First-principles data

MgAlGeN3 (space group Cc); G0W0 from r²SCAN; calculated QP gap at the G0W0 level 5.12 eV
corundum-type Mg4Ta2O9 (space group P-3c1); G0W0 from r²SCAN; calculated QP gap at the G0W0 level 6.95 eV
Bi6MoO9Cl6 (space group C2/m); G0W0 from r²SCAN; calculated QP gap at the G0W0 level 3.90 eV
Bi2OF4 (space group Cmcm); G0W0 from r²SCAN; calculated QP gap at the G0W0 level 4.63 eV
La2HfO5 (space group Pnma); G0W0 from r²SCAN; calculated QP gap at the G0W0 level 6.09 eV
Sc4Al2O9 (space group P-3c1); G0W0 from r²SCAN; calculated QP gap at the G0W0 level 7.21 eV
Bi2MgO4 (space group R-3m); G0W0 from r²SCAN; calculated QP gap at the G0W0 level 2.34 eV
W2O3(BO3)2 (space group R32); G0W0 from r²SCAN; calculated QP gap at the G0W0 level 3.50 eV
ordered Cs0.5Li0.5Al2SbTe2 (space group I-4m2); G0W0 from r²SCAN; calculated QP gap at the G0W0 level 2.29 eV
MgB12C2 (space group Imma); G0W0 from r²SCAN; calculated QP gap at the G0W0 level 3.18 eV
GaGeAsO6 (space group P312), atoms: as cut; G0W0 from r²SCAN; calculated QP gap at the G0W0 level 4.50 eV
Cs3Mg2ZnAs3 (space group C2/m); G0W0 from r²SCAN; calculated QP gap at the G0W0 level 1.87 eV
sillenite Bi12GeO20; G0W0 from r²SCAN; calculated QP gap at the G0W0 level 3.82 eV [observed: band gap = 3.2 eV]
Bi2NbO4Cl3 (space group P2_1/m); G0W0 from r²SCAN; calculated QP gap at the G0W0 level 3.32 eV
In5O5(OH)Cl4 (space group P2_1/m); G0W0 from r²SCAN; calculated QP gap at the G0W0 level 2.62 eV
BeF2 (space group R-3m); G0W0 from r²SCAN; calculated QP gap at the G0W0 level 14.10 eV
BiZn6IO8F8 (space group P2/m); G0W0 from r²SCAN; calculated QP gap at the G0W0 level 3.09 eV
HgF2·H2O (space group P2_1); G0W0 from r²SCAN; calculated QP gap at the G0W0 level 4.78 eV
K3Ir2H9 (space group R-3c); G0W0 from r²SCAN; calculated QP gap at the G0W0 level 4.77 eV
InCrNbO7 (space group P-1); G0W0 from r²SCAN; calculated QP gap at the G0W0 level 4.85 eV
Rb7InTe4 (space group R-3m); G0W0 from r²SCAN; calculated QP gap at the G0W0 level 2.96 eV
Na4(BH4)3Br (space group P2/c); G0W0 from r²SCAN; calculated QP gap at the G0W0 level 9.14 eV
K3NaMg6Sn2O12 (space group C2/m); G0W0 from r²SCAN; calculated QP gap at the G0W0 level 6.25 eV
Ac2SiO4Te (space group Pbcm); G0W0 from r²SCAN; calculated QP gap at the G0W0 level 4.20 eV